Calculated properties

| compound | symmetry | system | theory | remark | magnetic moment [μB/atom] | experiment |
|---|---|---|---|---|---|---|
| GdSnO | P4/nmm | - | optB86b-vdW+U | - | 2.34 | - |
| ScU$_3$Cu$_8$Si$_8$ | I4mm, no. 107 | under biaxial strain of +4.5% in the (001) plane | HSE12s | - | 0.31 | - |
| CuS$_2$C$_2$O$_6$F$_6$ | P$\bar{1}$, no. 2 | - | PBEsol+SOC | - | 0.06 | - |
| MgTaCo$_4$Ga$_2$ | P4/mmm, no. 123 | +0.75% [110] uniaxial strain | DFT-r2SCAN | - | 0.20 | - |
| Co$_8$Cu | I4/mmm, no. 139 | - | DFT-HSE06 | doubtful: it relaxed to a cell whose proportions differ from the given one's by over 8% | 1.82 | - |
| CrPtF$_6$ | P$\bar{1}$, no. 2 | at the lattice parameters of CuPtF$_6$ | HISS | - | 0.25 | - |
| FeBr2 | C2/m | - | EV93 | not the ground state | 0.00 | FeBr2 (P-3m1): saturation moment per atom = 1.416 μB (in a saturating field, 4.2 K, magnetization above the metamagnetic transition at 3.15 T) |
| C$_{16}$H$_{24}$Br$_4$CuN$_2$ | C2, no. 5 | - | rVV10 | - | 0.02 | - |
| HfFeHg4 | F-43m | - | DFT-r2SCAN | - | 0.35 | - |
| La2FeIn | P4/mmm | - | DFT-PBEsol | - | 0.24 | - |
| TaIrNi$_2$ | P4/mmm, no. 123 | at the lattice parameters of TaCoNi$_2$ | r2SCAN+rVV10 | - | 0.00 | - |
| bixbyite Ni$_2$O$_3$ | - | - | DFT-PBEsol | doubtful: two programs disagree under PBEsol | 0.06 | - |
| TaMn$_2$In | P4/mmm, no. 123 | - | DFT-PBEsol | doubtful | 0.71 | - |
| Pt$_3$Ni$_3$Mg$_2$ | Pmmm, no. 47 | at the lattice parameters of Pt$_3$Ni$_3$Zn$_2$ | DFT-HSE06 | - | 0.34 | - |
| VCd$_3$ | Pm$\bar{3}$m, no. 221 | -1.5% [110] uniaxial strain | AM05 | not the ground state | 0.61 | - |
| Fe$_4$RhPd$_3$ | P4/mmm, no. 123 | - | HISS | - | 1.94 | - |
| MgNbFe$_2$ | Fm$\bar{3}$m, no. 225 | - | DFT-PBEsol | - | 0.18 | - |
| ScMnCl$_5$ | C2/c, no. 15 | parallel spin alignment | DFT-r2SCAN | - | 0.71 | - |
| Cr$_5$NiTe$_8$ | P2/m, no. 10 | under biaxial strain of -1.5% in the (001) plane | SOGGA11 | - | 1.00 | - |
| ZnCuAl$_4$O$_8$ | F$\bar{4}$3m, no. 216 | - | mBEEF | - | 0.07 | - |
| Mn$_2$Pd$_3$ | I4/mmm, no. 139 | two-up, one-down spin sequence | MS-B86bl | - | 0.60 | - |
| Mn$_3$PtPd$_2$ | P4/mmm, no. 123 | - | WC | not the ground state | 2.19 | - |
| EuLiTeF | P4/nmm, no. 129 | - | PBEsol+SOC | - | 1.74 | - |
| W$_2$VSe$_4$Te$_2$ | P3m1, no. 156 | under biaxial strain of -3% in the (0001) plane | vdW-DF-cx | - | 0.10 | - |
| Co$_3$Ni | R$\bar{3}$m, no. 166 | (0001)-plane biaxial strain: +3%, cell clamped out of plane | DFT-PBEsol | - | 1.44 | - |
| Fe5Sn | P-3m1 | - | DFT-HSE06 | - | 2.32 | - |
| Ti4MnCu3 | P4/mmm | - | DFT-HSE06 | - | 0.40 | - |
| Ag$_2$CrSe$_2$F | Pmmn, no. 59 | magnetic ordering: ferromagnetic | mBEEF | - | 0.50 | - |
| Ti2Pd5Cu | I4/mmm | on the lattice of Mn2Pd5Cu | DFT-r2SCAN | - | 0.15 | - |
| VPd$_4$Au$_3$ | Fmmm, no. 69 | - | MS1 | - | 0.00 | - |
| PuB$_2$C | R$\bar{3}$m, no. 166 | under biaxial strain of +1.5% in the (10$\bar{1}$0) plane | DFT-PBEsol | - | 1.18 | - |
| In$_2$CuMnS$_4$ | Pmm2, no. 25 | - | DFT (LDA) | - | 0.52 | - |